Na2Cr2O7 (P-1): theory against experiment

### Cohesive energy
| source | value | notes |
|---|---|---|
| r²SCAN | 4.58 eV/atom | calculated |
| expt. | 4730.6 kJ/mol, or 4.4572 eV per atom | enthalpy of atomisation at 298.15 K |

### Density
| source | value | notes |
|---|---|---|
| r²SCAN | 2.78 g/cm³ | calculated |
| expt. | 2.52 g/cm³ | 286 K |

### Volume
| source | value | notes |
|---|---|---|
| r²SCAN | 13.87 Å³/atom | calculated |
| expt. | 14.51 Å³/atom | diffraction |

### Formation energy
| source | value | notes |
|---|---|---|
| r²SCAN | -1.964 eV/atom | calculated |
| expt. | -465.9 kcal/mol, or -1.837 eV/atom | formation enthalpy, 298 K |